DFT results

Hf₃VCN₃ (Amm2), under +4.5% shear between [010] and [001] / PBE / magnetic moment per atom 0.12 μB per atom
TiS (F-43m) / r2SCAN / magnetic moment per atom 0.76 μB per atom
FeMnSSe (R3m), on the lattice of MgMnSSe / PBE / magnetic moment per atom 2.00 μB per atom
alpha-cobaltous sulfate, FM state / HSE06 / magnetic moment per atom 0.50 μB per atom
FeCo₂Pt (P2/m) / PBEsol / magnetic moment per atom 1.60 μB per atom
In2CdMnCl6 (R3), on the lattice of Ag2CdMnCl6 / PBEsol / magnetic moment per atom 0.50 μB per atom
Fe2Ni (P-3m1), +1% biaxial strain in the (0001) plane / PBE / magnetic moment per atom 1.95 μB per atom
LiMn2O3 (C2/c) / HSE06 (remark: not the ground state) / magnetic moment per atom 1.50 μB per atom
TiCoCu2 (Pmmm) / PBE / magnetic moment per atom 0.10 μB per atom
Ba₂Co₃As₂P₂ (Ibam) / PBE / magnetic moment per atom 0.00 μB per atom
Li₂FeCuO₄ (I4̄m2), -1% axial strain in the [001] direction / PBEsol / magnetic moment per atom 0.47 μB per atom
VW₃S₇Se (P3m1), in the unit cell of NbW₃S₇Se / revTPSS / magnetic moment per atom 0.07 μB per atom
KLiMnO₃ (Cmcm) / PBE+U / magnetic moment per atom 0.00 μB per atom
HfMoSe₄ (P4/mmm) / LDA / magnetic moment per atom 0.28 μB per atom
YFe₅ (P6/mmm) / PW91 / magnetic moment per atom 1.46 μB per atom
La2CrNiO6 (Fm-3m) / r2SCAN / magnetic moment per atom 0.40 μB per atom
manganese thiochromite (MnCr₂S₄) (C2/m) / WC / magnetic moment per atom 0.15 μB per atom [experiment: MnCr2S4 (spinel, Fd-3m): saturation moment per atom = 0.181 μB (4.2 K, at 10 kOe)]
Ba3CuVO6 (C2/c) / PBE+U / magnetic moment per atom 0.18 μB per atom
trivanadium silicide (V₃Si) (P6₃/mmc) / r2SCAN / magnetic moment per atom 0.27 μB per atom
CrAsPO₇ (P2₁) / PBE+U / magnetic moment per atom 0.20 μB per atom
AlInMnNi (P4/mmm), under biaxial strain of +1% in the (001) plane / WC / magnetic moment per atom 0.66 μB per atom
FeCo2Ni (P4/mmm), +1% biaxial strain in the (100) plane / PBE / magnetic moment per atom 1.61 μB per atom
Mn6SnGeC2 (P4/mmm), -1.5% biaxial strain in the (001) plane / PBEsol / magnetic moment per atom 0.58 μB per atom [experiment: unstrained MnSn0.166667Ge0.166667C0.333333 (alloy, Pm-3m): saturation moment per atom = 0.144 μB (1.8 K, isothermal magnetization M(H))]
Co3Ni3Cd2N2 (P-4m2) / r2SCAN / magnetic moment per atom 0.49 μB per atom